Calculated properties

GLLB-SC gives MgZnSSe (Pmm2) (+2.4% biaxial strain in the (010) plane) a CBM effective mass of 0.22 mₑ.
PBEsol predicts that YCu intermetallic (Pm-3m) has a calculated density of 6.308 g/cm³, an avg. NN distance rNN of 2.965 Å, a lattice parameter a of 3.424 Å and an average Cu-site bond length (8 nearest neighbors) of 2.965 Å. Measurements on it find a = 3.477 Å (CsCl type).
PBEsol predicts that MoPt2 (Immm) (remark: without LO-TO splitting) has a highest phonon wavenumber at q = 0 (without LO–TO splitting) of 186 1/cm.
r²SCAN predicts that C1 N1 Na1 O1 (R3m) (+1.5% biaxial strain in the (0001) plane) has a directionally averaged hole effective mass (harmonic mean) of 2.396 mₑ, an E_strain of 0.617 meV/atom and a mean in-plane stress σ∥ (positive = tensile) of 0.653 GPa.
PBEsol gives chalcopyrite GaAlAs2 (I-42d) an elastic stiffness constant C13 of 52.07 GPa, an elastic stiffness constant C33 of 108.6 GPa, an elastic stiffness constant C44 of 52.96 GPa, a Voigt-Reuss-Hill Poisson ratio ν_VRH of 0.257, a theoretical Vickers hardness (Hv, empirical model) of 6.209 GPa and a vL (polycrystal) of 5.296 km/s.
PBEsol gives BaPd intermetallic (Cmcm) an arithmetic mean of the Voigt and Reuss shear moduli of 14.92 GPa, an E_VRH of 39.25 GPa, a Voigt-Reuss-Hill Poisson ratio ν_VRH of 0.315, a vL (polycrystal) of 2.809 km/s, an aggregate shear-wave velocity VS of 1.459 km/s and an elastic Debye temperature θD of 158.4 K.
PBEsol+D3 gives ceria (CeO2) (Fm-3m) (+2% biaxial strain in the (001) plane) a calculated E_gap of 1.74 eV. In the lab, unstrained CeO2 (fluorite, Fm-3m) shows a band gap of 3.2 eV (single crystal, UV-visible absorption).
PBEsol predicts that γ-CuTi-type TiAg (-1.5% biaxial strain in the (001) plane) has a (001) out-of-plane strain of 1.762 %.
MEAM (force field) predicts that hcp Li (P6_3/mmc) (-1.5% uniaxial strain along [0001]) has an E_strain of 0.353 meV/atom and a uniaxial normal stress (compression negative) of -0.351 GPa.
WC predicts that scandium aluminum nitride (ScAlN2) (P4/mmm) has a directionally averaged hole effective mass (harmonic mean) of 0.273 mₑ.
MACE-MPA-0 (machine-learned potential) predicts that Ru3Rh intermetallic (Pm-3m) has a bulk elastic modulus of 331 GPa.
r²SCAN predicts that α-GeTe (+2% biaxial strain in the (0001) plane, other dimensions held) has an avg. NN distance rNN of 2.843 Å, a shortest Te–neighbor distance in the first coordination shell of 2.843 Å and a longest Te–X distance (X = first-shell neighbor) of 3.348 Å.
PBEsol predicts that B3 AlAs (at 8 GPa) has a lattice parameter a of 5.503 Å, a calculated density of 4.061 g/cm³, an avg. NN distance rNN of 2.383 Å, a shortest Al–neighbor distance in the first coordination shell of 2.383 Å, a longest Al–X distance (X = first-shell neighbor) of 2.383 Å and a volume change of -8.746 %. In experiments on AlAs (F-43m) at ambient pressure, the density is 3.7 g/cm³. In experiments on AlAs (zincblende, F-43m) at ambient pressure, a = 5.661 Å (298 K).
PBEsol predicts that CaF2-type PtAl2 has a DOS near EF (about ±0.2 eV) of 0.391 states/eV per atom, a Fermi-surface average of vF of 10.03 10⁵ m/s, an arithmetic mean of the Voigt and Reuss shear moduli of 41.50 GPa, an E_VRH of 113.3 GPa, an elastic stiffness constant C11 of 187.1 GPa and an elastic stiffness constant C12 of 116.6 GPa.
LDA gives 2H-SnS2 (P-3m1) a directionally averaged hole effective mass (harmonic mean) of 0.621 mₑ.
PBEsol predicts that TiNb3 intermetallic (P4/mmm) has a DOS near EF (about ±0.2 eV) of 1.685 states/eV per atom, a Fermi-surface average of vF of 3.872 10⁵ m/s, an arithmetic mean of the Voigt and Reuss shear moduli of 15.65 GPa, an E_VRH of 45.47 GPa, an elastic stiffness constant C11 of 224.7 GPa and an elastic stiffness constant C12 of 131.1 GPa. As measured, Ti0.25Nb0.75 (alloy, Im-3m) has a Young's modulus of 104 GPa (298 K, dynamic impact).